DFT results

[DFT-LDA] CGe₃Si₄ in P4̄3m, neutral Ge on the C site (Ge_{C}), 32-atom host supercell: average nearest-neighbor outward relaxation at the defect site = 0.396 Å, largest atomic shift in the host crystal = 0.396 Å
[HSE06@PBE] TlInS2-II in R-3m, (11-20) surface, 5.8 Å film: calculated band gap = 1.60 eV [measured: bulk TlInS2 (C2/c): band gap = 2.2 eV (indirect)]
[HSE06 hybrid DFT] MgCdZn2Si2O8 in C2: calculated band gap = 4.43 eV
[r²SCAN+rVV10] rutile (O₂Ti), (110) facet, 16.2-Å-thick slab: ionization potential (IP) = 7.62 eV [measured: ionisation energy = 8.2 eV ((110) face)]
[EAM (force field)] Al₂CoCu in Pmn2₁ (remark: doubtful: it relaxed to a cell whose proportions differ from the given one's by over 8%): volume per atom = 14.0 Å3/atom
[DFT (PBE)] BrIInTl in P4mm: a-axis lattice constant = 4.168 Å, c-axis length = 8.353 Å, density = 6.020 g/cm3, average nearest-neighbor distance = 3.452 Å, average bond length from I to its 14 closest atoms = 3.895 Å
[DFT (PBE)] (001)-oriented Mg₂O₃Zn surface in Immm, 4.5-Å-thick slab: electron affinity χ = 3.51 eV
[vdW-DF-C09] GaP, (110) film, thickness of about 8 Å, with substitution of the outermost P by Sb: electron affinity χ = 3.85 eV
[HSE06@PBE] (100)-oriented MgNbO₆Ta surface in P4̄2₁m, 9.5-Å-thick slab: calculated band gap = 4.84 eV
[PET-OMat-S (machine-learned potential)] Cd₃SSe₃Te₂Zn₃ in Cm: formation energy from the elements = -0.59 eV/atom
[DFT (PBEsol)] GaN₂Sc in P3m1, neutral vacant Ga site (Va_{Ga}), 36-atom host supercell (remark: doubtful): calculated largest gap near EF = 2.054 eV, calculated HOMO-LUMO energy gap ΔEHL = 0.000 eV
[r2SCAN meta-GGA] BiO₂Y₂ in I4/mmm, neutral Y interstitial (Yᵢ), 25-atom host supercell: electronic DOS in a window of about ±0.4 eV centered on the Fermi energy = 0.165 states/eV per atom
[DFT-LDA] alpha-SnO in P4/nmm, sheet, 3 layers: energy of cleavage = 0.60 J m⁻²
[DFT-LDA] MgS₃Se₃Zn₅ in P3m1, In substituting for Zn (In_{Zn}) (site 1 of 5), 1 out of 15 (remark: doubtful: it includes the strain energy of another functional's geometry): substitutional energy = 1.59 eV
[DFT (PBE)] (101̄0)-oriented Ag₂In₃ surface in P3̄m1, 4.1-Å-thick slab: electronic DOS in a window of about ±0.2 eV centered on the Fermi energy = 0.580 states/eV per atom
[r2SCAN meta-GGA] CdMg₃O₆Zn₂ in P1 (remark: doubtful: it includes the strain energy of another functional's geometry): formation energy from the elements = -2.20 eV/atom
[PET-MAD-S 1.6 (machine-learned potential)] Ge₂HfPt in Pmn2₁ (remark: without LO-TO splitting): highest optical phonon frequency at Γ = 243 cm-1
[DFT (PBEsol)] fluorite-type Al₂Cu: electronic DOS in a window of about ±0.4 eV centered on the Fermi energy = 0.275 states/eV per atom
[DFT (PBEsol)] (100)-oriented Al₃CuGd surface in I4mm, 4.1-Å-thick slab: work function Φ = 4.23 eV
[DFT (PBE)] Ag2O in P42/nnm, N substituting for O, under -0.8% of biaxial strain in the (001) plane, 12.5% N: calculated HOMO-LUMO energy gap ΔEHL = 0.000 eV
[WC] Li₂O₆TeZr in R3, Pb substituting for Li (Pb_{Li}) (site 2 of 2), doped with 25% lead (remark: doubtful): M_tot per cell = 0.139 μ_B, maximum spin magnetic moment on a single atom = 0.018 μ_B
[DFT (PBEsol)] chalcopyrite AgAlTe₂: formation energy from the elements = -0.30 eV/atom
[DFT (PBEsol)] AsIn₂Sb in P4̄m2, neutral vacant As site (Va_{As}), 32-atom host supercell: average nearest-neighbor outward relaxation at the defect site = -0.414 Å, largest atomic shift in the host crystal = 0.608 Å
[DFT (PBEsol)] (112̄0)-oriented AsIn₃Sb₂ surface in P3̄m1, 8.2-Å-thick slab: work function Φ = 4.64 eV